WC gives lead hafnate (space group R3m) ((0001) in-plane biaxial strain of -2.25%) a calculated band gap of 2.9 eV. As measured, unstrained PbHfO3 (perovskite, Pbam) has a band gap of 3.4 eV (optical measurement).
r2SCAN meta-GGA gives rock-salt BaO (space group Fm-3m) a calculated band gap of 2.4 eV. Experiment gives it a band gap of 4.2 eV (single crystal).
rev-vdW-DF2 gives Pd<sub>2</sub>PtSc (space group P4/mmm) a calculated band gap of 0.0 eV.
PBE0 gives Cd<sub>2</sub>SeTe (space group P-4m2) (-2.25% uniaxial deformation along [001]) a calculated band gap of 1.8 eV.
r2SCAN meta-GGA predicts that WNb<sub>2</sub>B<sub>6</sub> (space group R-3m) has a calculated band gap of 0.0 eV.
OFR2 predicts that Heusler AlRu<sub>2</sub>Ti (space group Fm-3m) has a calculated band gap of 0.0 eV.
HSE06 hybrid DFT gives Al<sub>2</sub>CS (space group P-4m2) a calculated band gap of 1.2 eV.
r²SCAN+D3(BJ) gives Cs2PbCl4Br2 (space group I4/mmm) (on the lattice of Cs2GeCl4Br2) a calculated band gap of 1.3 eV.
HSE06 hybrid DFT gives Ca<sub>3</sub>S<sub>2</sub>Se (space group P-3m1) a calculated band gap of 3.1 eV.
DD-RSH-CAM gives Zn<sub>2</sub>HgMgS<sub>4</sub> (space group R3m) ((0001) in-plane biaxial strain of +1.2%) a calculated band gap of 2.5 eV.
GGA-PBEsol gives CuAu<sub>5</sub> (space group P4/mmm) a calculated band gap of 0.0 eV.
RS-DDH predicts that ThNa<sub>2</sub>P<sub>2</sub> (space group P-3m1) (+3% uniaxial deformation along [0001]) has a calculated band gap of 2.0 eV.
vdW-DF-C09 gives AlIr<sub>2</sub>Mg<sub>2</sub> (space group Immm) a calculated band gap of 0.0 eV.
r²SCAN+D3(BJ) gives HgNa<sub>2</sub>Cs<sub>2</sub>As<sub>2</sub> (space group R-3m) a calculated band gap of 1.1 eV.
r2SCAN meta-GGA gives Nb<sub>4</sub>Ge<sub>3</sub>Sn (space group Pm) a calculated band gap of 0.0 eV.
HSE06 hybrid DFT predicts that LiNbO3-type zinc metagermanate (space group R3c) has a calculated band gap of 3.6 eV.
OFR2 predicts that Ti<sub>2</sub>NbZrGe<sub>2</sub> (space group I4mm) has a calculated band gap of 0.0 eV.
DFT-LDA gives PdMoTi (space group P4/nmm) a calculated band gap of 0.0 eV.
SCAN predicts that Mo2SiGe3 (space group Cm) has a calculated band gap of 0.0 eV.
DFT-LDA predicts that BiSCl (space group P3m1) (on the lattice of BiSBr) has a calculated band gap of 1.5 eV. In the lab, unstrained BiSCl (SbSI type, Pnma) shows a band gap of 1.89 eV.
MN12-SX predicts that VTaSi<sub>2</sub>P<sub>2</sub> (space group P4mm) (cell parameters taken from TaVSi<sub>2</sub>As<sub>2</sub>) has a calculated band gap of 0.0 eV.
DD-r²SCANH gives IrTaSi (space group F-43m) ((001) in-plane biaxial strain of -1.5%) a calculated band gap of 1.2 eV.
optB88-vdW predicts that Rb2LaScS4 (space group P2/m) has a calculated band gap of 2.0 eV.
HSE06 hybrid DFT gives Sn<sub>2</sub>MgBeP<sub>4</sub> (space group I-42m) a calculated band gap of 1.5 eV.